Calculated properties

Compound, Space group, System, Functional, Remark, Result, measured
Cs2Ag2SiC3, Pmm2, -, r²SCAN+D3(BJ), -, mean clamped-ion dielectric constant 3.901; static refractive index n(0) averaged over directions 1.975, -
Ta5NbC2N4, Amm2, -, MACE-MPA-0 (machine-learned potential), -, "shear modulus (VRH average) 91.12 GPa; Hill Young's modulus EH 247.9 GPa; Voigt-Reuss-Hill Poisson ratio ν_VRH 0.360; speed of sound (longitudinal, polycrystalline) 5.674 km s⁻¹; vt (polycrystal) 2.652 km s⁻¹; Debye temperature from elastic wave velocities 393.7 K", -
BaRhSbO6, P312, -, HSE06, without LO-TO splitting, highest optical phonon frequency at Γ 673 cm^-1, -
B2 PdIn, -, +1.5% uniaxial strain along [111], LDA+SOC, -, frequency of the lowest Γ-point optical mode (negative values denote imaginary frequencies) 136.0 cm^-1, -
Ti6HfNb2In3, Cmmm, -2.4% biaxial strain in the (001) plane, PET-OMat-S (machine-learned potential), -, elastic strain energy 8.038 meV per atom; ⟨σ∥⟩ (tension positive) -3.018 GPa, -
LiVOsSn, F-43m, -, r²SCAN, -, calculated bandgap 0.40 eV, -
Nb4Mn, I4/m, -, PET-OMat-S (machine-learned potential), -, frequency of the lowest Γ-point optical mode (negative values denote imaginary frequencies) 143.5 cm^-1, -
Cs2Cd2SnTe4, C2/m, -1% uniaxial strain along [100], r²SCAN, -, elastic strain energy 0.426 meV per atom; stress along the uniaxial loading direction (positive for tension) -0.352 GPa, -
CaSeO4, Pmn21, -, PBEsol, -, vt (polycrystal) 2.417 km s⁻¹; Debye temperature from elastic wave velocities 329.3 K, -
Ge3Sn6C, R3m, -, r²SCAN, -, density ρ 5.692 g cm⁻³; average distance from each atom to its closest neighbor 2.505 Å; unit cell dimension a 4.247 Å; unit cell dimension c 52.78 Å; average Sn-site bond length (first coordination sphere) 2.649 Å, -
KNi2Se2, I4/mmm, at 8 GPa, PBEsol, -, "phonon-limited basal-plane resistivity at room temperature 60.71 μΩ·cm; ρc (phonon-limited, 300 K) 130.8 μΩ·cm; e-ph coupling constant 0.735; mean free path le of conduction electrons at room temperature 2.012 nm", "KNi2Se2 (I4/mmm) at ambient pressure: resistivity = 350 μΩ cm (polycrystal, 295 K)"
Pb5Ge3Si2, R3m, -, r²SCAN, -, average volume per atom 28.6 Å3/atom, -